DFT results

epsilon-FeSi-type nickel monosilicide by r2SCAN => V/N 11.1 Å3/atom [measured: NiSi (Pnma): volume = 12.10 Å³/atom (diffraction)]
orthorhombic Cs₂NiPd₂Se₄ (Fmmm) by PBE => V/N 30.4 Å3/atom
orthorhombic MnNi₂Ge₂ (Cmcm) by LDA (remark: doubtful: a label or description may not fit the structure that was computed) => V/N 12.7 Å3/atom
alpha-germanium monosulfide by rev-vdW-DF2 => V/N 20.9 Å3/atom [measured: volume = 20.48 Å³/atom (diffraction)]
cubic Li₂AuGa (F4̄3m) by PBEsol => V/N 14.7 Å3/atom [measured: volume = 14.81 Å³/atom (diffraction)]
Rb2BrI (P4/mmm) by SevenNet-l3i5 (machine-learned potential) => V/N 48.3 Å3/atom
SiC (Pm) by PET-MAD-S 1.6 (machine-learned potential) => V/N 10.8 Å3/atom [measured: SiC (27-layer polytype, R3m): volume = 10.34 Å³/atom (diffraction)]
Hg3ZnS3Se (Pm) by r2SCAN => V/N 25.2 Å3/atom